DFT results

formula  symmetry  case  experiment  functional  remark  result
Au2Ag7Ga2  C2/m  (110) surface, 13.9 Å film  -  DFT-PBEsol  -  calculated band gap 0.0 eV
BaGePRh2  I4mm, No. 107  -  -  DFT-r2SCAN  -  calculated band gap 0.0 eV
Pb4O2SBr2  C2/m  sheet, 2 layers  -  HSE12+SOC  doubtful  mean electron mass 0.32 electron masses
MnMoO6Te  -  point defect Cl_O (3-fold site) in a sheet, substituted fraction x = 1/24  -  HSE03  not the ground state; doubtful  electron affinity 4.7 eV
IO4Rb (001) surface  I41/a, No. 88  slab thickness = 6.5 Å  -  DFT-HSE06  -  electron affinity 4.0 eV
BiInS3 (001) surface  Pnma, No. 62  slab thickness = 19.5 Å  BiInS3 (Pnma): band gap = 1.3 eV (film, 500 nm, optical absorption)  DFT-HSE06  -  calculated smallest direct gap 2.597 eV
AlAs2Ga3P2  Pm, No. 6  -  -  DFT-r2SCAN  -  calculated band gap 1.4 eV
Y4CoCu3  Pmm2  Ni substituting for Co, 1 in 4  -  DFT-r2SCAN  -  substitution energy -0.9 eV
Ca6GeN6Si  R3, No. 146  -  -  DFT-PBEsol  -  bulk modulus 85 GPa
MnBiSe2Br  Pnma  (001) surface, 12.7 Å film  -  HSEsol  not the ground state  net moment 1.0 μB per atom
Ta3CrAl2C2  P3m1  neutral Al-on-Ta antisite (site 3 of 3), 32-atom cell, from the pure elements  -  SCAN  doubtful: it includes the strain energy of another functional's geometry  defect formation energy 1.4 eV
Al11NbTi4  P4mm, No. 99  -  -  vdW-DF-C09  -  density of states within about 0.4 eV of the Fermi level 0.434 states/eV per atom